DFT results

## RbKSr₂Sb₂ (P4mm)
r²SCAN+D3(BJ) results
relative permittivity εr (electronic contribution, averaged over directions): 5.403
polarization-averaged long-wavelength refractive index: 2.324

## CaB2O4 (Cccm)
rev-vdW-DF2 results
calculated energy gap: 5.42 eV

## Ag₂SeI₄ (I4/m)
optB88-vdW results
softest optical mode frequency at q = 0 (negative if unstable): 37.21 1/cm

## Al3P2As (I-4m2), +2% biaxial strain in the (001) plane
r2SCAN results
lattice parameter a: 3.996 Å
lattice parameter c: 16.28 Å
density: 2.783 g/cm³
average nearest-neighbour interatomic distance: 2.406 Å
minimum first-shell coordination distance d_min of As: 2.452 Å
maximum first-shell bond length around arsenic: 2.452 Å

## In₄As₂PSb (I4̄), -1% biaxial strain in the (001) plane
r²SCAN+D4 results
strain energy Es: 1.436 meV/atom
avg. in-plane stress (+ = tension): -0.801 GPa

## W₄Se₃S₃Te₂ (P1)
HISS results
calculated energy gap: 1.36 eV

## Mg2CuSn (P4/mmm)
HSE06 results
remark: doubtful: it relaxed to a cell whose proportions differ from the given one's by over 8%
ΔEf: -0.07 eV per atom

## Ag₂SiS₃ (Cc), at 6 GPa
r²SCANh results
calculated Eg^dir: 2.929 eV

## Na₃TeO₃F₃ (R3)
PBEsol results
softest optical mode frequency at q = 0 (negative if unstable): 123.2 1/cm
relative permittivity εr (electronic contribution, averaged over directions): 2.508
polarization-averaged long-wavelength refractive index: 1.584
optical birefringence (extraordinary minus ordinary): -0.021

## NbPt₂S₆ (C2/m)
r²SCAN+rVV10 results
DOS near EF (about ±0.2 eV): 0.527 states/eV per atom

## GaAlBSb3 (C2221)
LDA results
hole effective mass (harmonic mean over directions): 0.164 m0

## CdPb3SSeTe2 (Cm)
LDA results
atomic volume: 29.0 Å^3/atom

## Ag₂AlBS₄ (I4̄)
optB88-vdW results
ΔEf: -0.70 eV per atom

## Ba₂ZrS₂Se₂ (I4/mmm)
LDA results
conduction-band effective mass: 0.23 m0

## MnGaGe (P4/nmm), +2.25% shear strain between [110] and [001]
r2SCAN results
softest optical mode frequency at q = 0 (negative if unstable): 92.53 1/cm

## BaSr2S3 (Immm)
HSEsol results
calculated Eg^dir: 2.658 eV

## Bi2S3 (R-3c)
optPBE-vdW results
atomic volume: 28.5 Å^3/atom
observed: Bi2S3 (Pnma): volume 25.35 Å³/atom (diffraction)

## Y₄MgAg (P4/mmm)
PBEsol results
ΔEf: -0.11 eV per atom

## Cd8S6TeSe (Pm)
PBEsol results
incompressibility: 57 GPa

## Cd₃SSe₂ (Cmc2₁), on the lattice of Hg3SSe2
LDA results
calculated Eg^dir: 0.531 eV

## Sr₂TlInCl₂Br₄ (Pm)
GW (G₀W₀@r²SCAN) results
calculated energy gap: 4.78 eV

## chromium monosulfide (P6₃/mmc)
PBEsol+DMFT results
remark: not the ground state
largest persistent d-electron local moment in the paramagnet: 2.858 μB
largest instantaneous d-shell moment m_inst: 3.223 μB

## Cd₂SSe (I4₁/amd), at 2 GPa
vdW-DF2 results
DOS near EF (about ±0.2 eV): 0.309 states/eV per atom

## scandium sesquiselenide (C2/c)
PET-OMAD-S (machine-learned potential) results
remark: without LO-TO splitting
highest optical phonon frequency at Γ: 301 1/cm